Computed values

WSiC2 (P3m1)
functional: PBEsol
E$_{form}$: 0.24 eV/atom

Mn4Co4CN (P4/mmm), at 1.5 GPa
functional: BLYP
density of states at the Fermi level: 1.019 states/eV per atom
spin polarisation near the Fermi level: -34.84 %
maximum local spin moment: 2.172 Bohr magnetons

NiCu3Al (R3m)
functional: PET-OMat-S (machine-learned potential)
K$_{0}$: 141 GPa

NiAs-type CrSb, at 5 GPa
functional: MACE-MPA-0 (machine-learned potential)
volume per atom: 19.7 Å³ per atom
measured: CrSb (P63/mmc) at ambient pressure: volume = 19.88 Å³/atom (diffraction)

Ir1 Pt1 Si2 (Pmn2$_{1}$)
functional: PBEsol
volume per atom: 14.5 Å³ per atom

Ca1 Ir6 Si4 Zr1 (P6/mmm), at 6 GPa
functional: PBE
mean density of states in a window of roughly ±0.4 eV centred on E$_{F}$: 0.344 states/eV per atom

SnSi2O6 (C2), -3% uniaxial strain along [100]
functional: PET-MAD-S 1.6 (machine-learned potential)
lowest zone-center optical phonon frequency (negative if imaginary): 113.4 1/cm

Co3 Fe1 Mn1 Ni3 (P$\bar{4}$m2)
functional: vdW-DF
net magnetization: 1.41 μB per atom

CuSb2VO6 (P21/c)
functional: PBE+U
E$_{form}$: -1.72 eV/atom

Na2 Nb1 O6 Ta1 (Fm$\bar{3}$m)
functional: revPBE
remark: doubtful: it includes the strain energy of another functional's geometry
E − E(P4mm): 4.73 meV per atom

double perovskite Ba$_{2}$YNbO$_{6}$
functional: RPBE
computed bandgap: 2.88 eV
measured: band gap = 3.8 eV (powder, diffuse reflectance)

cubic RbGeI$_{3}$
functional: PET-MAD-S 1.6 (machine-learned potential)
E$_{form}$: -1.01 eV/atom